GAM predicts that Be4RbAs3 (P4/mmm) has a calculated E_g (direct) of 0.446 eV.

Experiment gives Bi2Se3 (R-3m) a band gap of 0.27 eV (tetradymite, 298 K). r2SCAN predicts that α-Bi2Se3 has a calculated E_g (direct) of 0.629 eV.

HSE06 gives CdAgRhH6 (F-43m) a calculated E_g (direct) of 4.029 eV.

DD-RSH-CAM+SOC gives YLaO3 (P2_1/m) a calculated E_g (direct) of 5.665 eV.

r2SCAN+rVV10 gives HgZn3STe3 (R3m) (remark: doubtful: the gap is so narrow that the bands may be crossed or inverted) a calculated E_g (direct) of 0.071 eV.

PBEsol gives CsHgF (P4/nmm) a calculated E_g (direct) of 1.580 eV.

PBEsol gives PbCdSSe (R3m) a calculated E_g (direct) of 1.311 eV.

PBEsol gives La2CN2O2 (P-3m1) a calculated E_g (direct) of 3.859 eV.

DD-RSH-CAM gives NiRb2F6 (Fm-3m) (lattice fixed to that of Cs2NiF6) a calculated E_g (direct) of 9.074 eV.

PBE0-1/3 gives layered hexagonal MoMgN2 a calculated E_g (direct) of 3.501 eV.

revM06 gives Al3N2P (Imm2) (+0.8% isotropic strain within the (001) plane) a calculated E_g (direct) of 2.087 eV.

HISS gives Cd3GeI8 (R-3m) a calculated E_g (direct) of 3.495 eV.

Experiment gives BiAgCs2Br6 (Fm-3m) a smallest direct gap of 2.5 eV (film, optical absorption). TASK gives BiAgCs2Br6 double perovskite (at 4 gigapascals) a calculated E_g (direct) of 3.246 eV.

Experiment gives unstrained VYO4 (zircon, I41/amd) a band gap of 3.8 eV (single crystal, optical absorption and reflectance). HSE06 gives scheelite-type VYO4 (uniaxial strain ∥ [001]: +2%, transverse dimensions constant) a calculated E_g (direct) of 4.404 eV.

In the lab, unstrained SnBr2 (Pnma) shows a band gap of 3.4 eV (powder, 300 K, diffuse reflectance). DD-PBE0+SOC predicts that SnBr2 (C2/m) (+1.5% uniaxial strain along [100]) has a calculated E_g (direct) of 2.882 eV.

PBEsol0 predicts that Hg3MgS4 (P3m1) (+4.5% [1-100]/[0001] shear strain) has a calculated E_g (direct) of 1.543 eV.